We ran HISS on hexagonal RhAs in P6₃/mmc (remark: without LO-TO splitting) and found that its top optical phonon is 240 cm-1.
We ran SG4 on SrThBr6 in R-3 and found that its volume is 38 Å³/atom.
When tetragonal LiZnSbO₄ in I4̄ is calculated with HSE06 hybrid DFT (remark: doubtful), the hole mass (harmonic mean over directions) is 1.611 m_e.
We ran DFT-LDA on orthorhombic Cs₂La₂ZnCdTe₆ in Amm2 (remark: doubtful: it includes the strain energy of another functional's geometry) and found that its energy of formation is -1.1 eV/atom.
We ran GGA-PBEsol on tetragonal Cu₄S₃O in I4̄2m (at 2.5 GPa) and found that its lowest optical phonon at the zone centre (negative if imaginary) is 84.38 cm⁻¹.
When CdMg2Zn2S2Te3 in Cm is calculated with r2SCAN meta-GGA, the volume is 28 Å³/atom.
We ran r2SCAN meta-GGA on MnO2 in Pnnm (at 4.5 GPa) (remark: without LO-TO splitting) and found that its top optical phonon is 810 cm-1. Experimentally, MnO2 (lambda, delithiated spinel, Fd-3m) at ambient pressure has a highest zone-centre phonon of 640 cm⁻¹ (powder, ex situ Raman mapping).
When tetragonal MgIr₂Ga in P4/mmm (-0.75% biaxial strain in the (100) plane) is calculated with AM05, the density of states within about 0.2 eV of the Fermi level is 0.302 states/eV per atom and the mean Fermi velocity is 8.123 10⁵ m/s.
We ran CHGNet 0.3.0+D3(BJ) (machine-learned potential) on SC16 GaAs in Pa3̄ (+2.25% biaxial strain in the (111) plane, other dimensions held) (remark: without LO-TO splitting) and found that its top optical phonon is 171 cm-1. As measured, unstrained GaAs (F-43m) has a highest zone-centre phonon of 269.1 cm⁻¹ (polycrystal, 295 K, micro-Raman).
When eta-Mn₃N₂ in I4/mmm (+3% biaxial strain in the (001) plane, other dimensions held) is calculated with GGA-PBEsol, the net moment is 0.0 μB/atom.
When hexagonal RbYS₂ in P6₃/mmc (+2.25% biaxial strain in the (10-10) plane, other dimensions held) is calculated with GGA-PBEsol, the lowest optical phonon at the zone centre (negative if imaginary) is 41.35 cm⁻¹.
We ran PET-OMAD-S (machine-learned potential) on trigonal CaTlSbBr₆ in P312 and found that its elastic constant C44 is 6.39 GPa, its highest zone-centre vibration of the computed cell is 202.3 cm⁻¹, its Poisson's ratio (Hill average) is 0.350, its longitudinal speed of sound in a polycrystal is 2.212 km/s, its transverse speed of sound in a polycrystal is 1.063 km/s and its elastic Debye temperature is 107.8 K.
We ran HSE06 hybrid DFT on tetragonal W₂Mo₂GeSi₇ in P4mm and found that its density of states within about 0.4 eV of the Fermi level is 0.060 states/eV per atom.
We ran DFT-LDA on rhombohedral ordered AlP₀.₈As₀.₂ in R3m and found that its mean electron mass is 0.31 m_e.
When rhombohedral Sr₂PdPt in R3m is calculated with PET-MAD-S 1.6 (machine-learned potential), the lowest optical phonon at the zone centre (negative if imaginary) is 74.71 cm⁻¹.
We ran r2SCAN+D4 on CdTe (+4.5% uniaxial strain along [110]) and found that its energy relative to the unstrained cell is 8.074 meV/atom and its uniaxial stress, positive in tension is 1.642 GPa.
When orthorhombic ordered CdSe₀.₆Te₀.₄ in Imm2 (-1.6% biaxial strain in the (010) plane) is calculated with PET-OMAD-S+D3(BJ) (machine-learned potential), the lowest optical phonon at the zone centre (negative if imaginary) is 26.18 cm⁻¹.
When Zr2PdPt3Al2 in P3m1 is calculated with OFR2, the energy of formation is -1.1 eV/atom.
We ran r2SCAN meta-GGA on tetragonal ScAl₅N₆ in P4̄m2 (-1.6% biaxial strain in the (110) plane) and found that its strain normal to the (110) plane is 1.743 %.
We ran GFN1-xTB (tight binding) on anatase (TiO₂) (+1.6% biaxial strain in the (001) plane, other dimensions held) and found that its theoretical band gap is 1.7 eV. When unstrained TiO2 (anatase, I41/amd) is measured, the band gap is 3.18 eV.
We ran r2SCAN meta-GGA on trigonal SrBiPO₆ in P312 and found that its density is 5.822 g/cm³, its mean distance to the nearest neighbour is 1.861 Å, its lattice constant a is 5.117 Å, its lattice constant c is 5.327 Å and its mean distance from the Sr site to its 6 nearest neighbours is 2.538 Å.
When orthorhombic Au₃Zn₂Al in Cmmm is calculated with PET-OMat-S (machine-learned potential) (remark: without LO-TO splitting), the top optical phonon is 243 cm-1.
When monoclinic Cd₂Sn₂As₂BiSb in C2 (at 1 GPa) is calculated with SevenNet-l3i5+D3(BJ) (machine-learned potential) (remark: doubtful: it relaxed to a cell whose proportions differ from the given one's by over 8%; without LO-TO splitting), the top optical phonon is 204 cm-1.
We ran r2SCAN+D3(BJ)-ATM on orthorhombic Si₂CN₄ in Aea2 (+2.25% shear strain between [001] and [100]) and found that its energy relative to the unstrained cell is 1.844 meV/atom and its shear stress is 2.005 GPa.
We ran r2SCAN+rVV10 on CaLaPtCu in Amm2 and found that its density of states within about 0.2 eV of the Fermi level is 0.676 states/eV per atom and its mean Fermi velocity is 3.884 10⁵ m/s.
We ran DFT-LDA on tetragonal RbP₃ in I4/mcm and found that its energy of formation is 0.2 eV/atom.
We ran HSE06 hybrid DFT on trigonal NbZr₅C₆ in P3̄m1 and found that its theoretical band gap is 0.0 eV.
We ran GGA-PBEsol on LuCdPO in R-3m and found that its lowest optical phonon at the zone centre (negative if imaginary) is 73.51 cm⁻¹.
When rhombohedral Ta₄Mo in R3̄m is calculated with optB86b-vdW, the volume is 17 Å³/atom.
When tetragonal PbSe₂ in I4/mcm (at 1.5 GPa) is calculated with r2SCAN meta-GGA (remark: doubtful: the k-mesh, or the interpolation on it, may be too coarse; without LO-TO splitting), the top optical phonon is 270 cm-1.
When orthorhombic ordered FrBr₀.₇₅I₀.₂₅ in Cmmm is calculated with HSE06 hybrid DFT, the theoretical smallest direct gap is 4.596 eV.
We ran r2SCAN meta-GGA on tetragonal NaAg₄Br₅ in I4/mmm (-1.6% biaxial strain in the (001) plane) (remark: without LO-TO splitting) and found that its top optical phonon is 187 cm-1.